zinc-blende HgSe [F-43m]
functional: SCAN
volume: 29.1 Å³ per atom
lab value: volume 27.98 Å³/atom (diffraction)

MnNi₃ [P6₃/mmc]
functional: r2SCAN meta-GGA
volume: 11.3 Å³ per atom
lab value: MnNi3 (Pm-3m): volume 11.60 Å³/atom (diffraction)

Ru₅Rh [P-6m2]
functional: r2SCAN meta-GGA
volume: 13.5 Å³ per atom

YNi₄Ga₂Al [R-3m]
functional: GGA-PBEsol
volume: 14.0 Å³ per atom

AgSn4 [Ccce]
functional: r2SCAN meta-GGA
volume: 25.8 Å³ per atom

Ti₂Ni₂Al [P4/mbm]
functional: r2SCAN meta-GGA
volume: 13.8 Å³ per atom

B20 PtAl [P213]
functional: EAM (force field)
volume: 15.3 Å³ per atom

MgZn₂SSe₂ [Imm2]
functional: GGA-PBEsol
volume: 22.4 Å³ per atom

zinc molybdate [P2₁/c]
functional: GGA-PBEsol
volume: 26.0 Å³ per atom
lab value: ZnMoO4 (P-1): volume 14.27 Å³/atom (diffraction)

Pt₃Cu₂Al₃ [P4mm]
functional: PET-OMat-S (machine-learned potential)
volume: 14.6 Å³ per atom

TaMo₂C [P6₃/mmc]
functional: PET-OMat-S (machine-learned potential)
volume: 14.2 Å³ per atom

SrAu2SnS4 [I222]
functional: PET-OMat-S (machine-learned potential)
volume: 26.9 Å³ per atom

Pb3S2Se [P21/m]
functional: MACE-MPA-0 (machine-learned potential)
volume: 28.3 Å³ per atom

Cs₂Rb₂OAt₂ [I4/mmm]
functional: r²SCAN+D4
volume: 44.7 Å³ per atom

CoIr₃ [Pm-3m]
functional: r2SCAN meta-GGA
volume: 13.4 Å³ per atom

SrAl2H2 [P-3m1]
functional: GGA-PBEsol
volume: 16.0 Å³ per atom
lab value: volume 16.75 Å³/atom (diffraction)

Cd2OS [Cmc21]
functional: GGA-PBEsol
volume: 18.6 Å³ per atom

InAu2SnBi [C2/m]
functional: r2SCAN meta-GGA
volume: 25.3 Å³ per atom

SrMgHfPt₂ [I-4m2]
functional: GGA-PBEsol
volume: 22.0 Å³ per atom

Hf5Ru4Co [P4/mmm]
functional: r2SCAN meta-GGA
volume: 16.6 Å³ per atom

CaLaCuTe₃ [P2₁/m]
functional: r²SCAN+rVV10
volume: 31.4 Å³ per atom

Pb₂Sn₂S₃Se [R-3m]
functional: GGA-PBEsol
volume: 25.3 Å³ per atom

CsRb₂TaS₂Se₂ [Fmm2]
functional: DFT-LDA
volume: 32.4 Å³ per atom

CsPbI₂Cl [Pmn2₁]
functional: GGA-PBEsol
volume: 40.1 Å³ per atom